Computed values

| crystal | symmetry | case | experiment | theory | remark | result |
|---|---|---|---|---|---|---|
| BiW3Se6 | P-6m2 | - | - | Meep, on r2SCAN | - | extinction ratio of the wire-grid polariser at a wavelength of 365 nm 26.9 dB; WGP transmission T (λ = 365 nm) 66 % |
| Li2NdAgBi | P4/nmm, no. 129 | compare: mixture | - | DFT-PBEsol | 4f levels left out | electronic band gap from the PBE functional revised for solids (PBEsol) 0.00 eV |
| ZnBeS2 | Cm, no. 8 | bands: hse06, direction: fastest, kelvin: 300, field: 100, length: 50 | - | ensemble Monte Carlo (on r2SCAN's valleys corrected by HSE06) | - | longitudinal electron mobility (∥ E, Monte Carlo) 200 cm²/(V s) |
| W8CuAl5 | P4/mmm | - | - | DFT-r2SCAN | - | bulk modulus B 212 GPa |
| A15 triniobium tin | Pm-3n, no. 223 | - | - | DFT-r2SCAN | the magnetic order is undecided | magnetic moment per atom 0.1 μB per atom |
| IrV2O6 | P2_1/c, no. 14 | - | - | DFT-r2SCAN | - | magnetic moment per atom 0.1 μB per atom |
| AgGaGeSiP4 | I-4, no. 82 | - | - | r2SCAN+rVV10 | - | formation energy from the elements -0.2 eV atom⁻¹ |
| ZnMnS2 | Pmc2_1, no. 26 | (010)-oriented surface | - | DFT-r2SCAN | - | VBM depth below vacuum 6.1 eV |
| LiScGe | P-62m, no. 189 | (21-31)-oriented surface | - | DFT-r2SCAN | - | specific surface energy 1.3 J m⁻² |
| NbWO2F4 | P4/m, no. 83 | - | - | a learned potential, on a structure that the potential relaxed and DFT didn't | - | MLIP-relaxed volume (no DFT relaxation) 14.95 Å³ per atom; energy of formation ΔEf from a machine-learned interatomic potential at the geometry optimized with that potential rather than DFT -2.494 eV atom⁻¹; ΔE_MLIP vs. competing phases (MLIP-relaxed, not DFT-relaxed) 247 meV atom⁻¹ |
| TlGaO3 | P6_3/mmc, no. 194 | - | - | r2SCAN, of the electrons alone, at long wavelengths | - | birefringence 0.007; real part of the refractive index 2.307 |
| rock-salt zirconium monocarbide | - | - | resistivity 42 μΩ cm (cubic (A1)) | DFT-r2SCAN | - | ρ(300 K) 18 μΩ cm |
| CsPbBi | C2221 | - | - | r2SCANh | - | magnetic moment per atom 0.0 μB per atom |
| Sn3AsTe2 | P-3m1, no. 164 | (01-13)-oriented surface | - | DFT-PBEsol | - | specific surface energy 0.3 J m⁻² |
| cubic Laves phase LuCo2 | Fd-3m, no. 227 | spin-restricted | - | DFT-r2SCAN | - | density 11.61 g/cm^3; crystal binding energy relative to isolated atoms 4.59 eV atom⁻¹; D(EF) 0.984 per eV per atom |
| Sc2Al4WO12 | R-3, no. 148 | - | - | DFT-r2SCAN | - | density 5.12 g/cm^3; energy above the convex hull of competing phases 72 meV atom⁻¹; crystal binding energy relative to isolated atoms 6.58 eV atom⁻¹ |
| HfW2O8 | C2/c | wavelength: 193, thickness: 1200, diameter: 40, bias: 3, gap: HSE06, bands: semilocal | - | a photodiode's simulation (drift-diffusion, with HSE06's gap and AMSET on r2SCAN's bands) | - | bandwidth (BW) as a photodiode 1.70 GHz; quantum efficiency at a wavelength of 193 nm 100 %; bandwidth-efficiency product 1.70 GHz; saturation photocurrent per unit area 286.9 A/cm² |
| ordered Hg0.5Cd0.5I2 | I-4, no. 82 | - | - | DFT (LDA) | - | modulus of rigidity (G) 7 GPa; E-modulus 18 GPa |
| Ba2Ir3O9 | I23, no. 197 | - | - | DFT-r2SCAN | - | largest atomic magnetic moment 0.42 μB; magnetic polarization J 0.00 T; unsigned degree of spin polarisation at EF 0.00 %; energetic preference for ferromagnetism over the lowest-lying alternative ordering -9 meV per magnetic atom |
| SrSc4O6 | C2/m, no. 12 | - | - | DFT-r2SCAN | - | cell volume per atom 12 Å³ per atom |
| InGa3As4 | P-43m | - | - | r2SCAN+rVV10 | - | bulk modulus B 70 GPa |
| Sn2SbAs3 | Immm | - | - | DFT (LDA) | - | density 7.02 g/cm^3; energy above the convex hull of competing phases 22 meV atom⁻¹; D(EF) 0.44 per eV per atom |
| DyCo3B2 | P6/mmm, no. 191 | - | - | DFT-r2SCAN | - | density 9.38 g/cm^3; energy above the convex hull of competing phases 20 meV atom⁻¹; D(EF) 0.32 per eV per atom |
| SrRu2Rh2B4 | P-4, no. 81 | (130)-oriented surface | - | DFT-r2SCAN | - | E_vac − EF 4.1 eV |
| ScHfIr4BeAl | P4/mmm | - | - | DFT-PBEsol | - | density 14.71 g/cm^3; energy above the convex hull of competing phases 129 meV atom⁻¹; D(EF) 0.06 per eV per atom |
| Rh3Sn2Si | P-62m, no. 189 | - | - | DFT-r2SCAN | - | formation energy from the elements -0.5 eV atom⁻¹ |
| RbBa3Ca12Nb16O48 | Pmmm, no. 47 | - | - | r2SCAN, for the best-conducting or the mean polarisation | - | first plasmon energy Ep (best-conducting or mean polarisation) 2.07 eV |
| ThPtSn | F-43m, no. 216 | temperature: 300 | - | Boltzmann equation in PET-MAD, on a structure that the potential relaxed and DFT didn't | - | coherence (tunnelling) conductivity normalised to total κL at 300 K (BTE, MLIP force constants) 2.00 %; relative contribution of four-phonon processes to the scattering of heat-carrying modes at 300 K, from the Boltzmann transport equation with a machine-learned potential 13.0 %; phonon MFP at 50% of cumulative κL at 300 K from the Boltzmann transport equation with an MLIP 17.5 nm; κ_lat (a axis, 300 K, MLIP-BTE) 3.34 W m-1 K-1; MLIP-BTE κl ∥ b at 300 K 3.34 W m-1 K-1; lattice thermal conductivity along [001] at 300 K obtained by solving the BTE with MLIP force constants 3.34 W m-1 K-1 |
| Y7In3N2 | Cmmm, no. 65 | - | - | DFT-r2SCAN | - | magnetic moment per atom 0.0 μB per atom |
| chromium(III) oxide | Immm, no. 71 | - | Cr2O3 (R-3c): shear modulus 129 GPa, Young's modulus 314 GPa (experimental value quoted through Pina et al.) | r2SCAN+U | - | modulus of rigidity (G) 114 GPa; E-modulus 284 GPa |
| Y3CN | Imm2 | - | - | DFT-r2SCAN | - | modulus of rigidity (G) 74 GPa; E-modulus 177 GPa |
| Bi3Ti3O11 | Pn-3, no. 201 | - | - | DFT-PBEsol | - | formation energy from the elements -2.2 eV atom⁻¹ |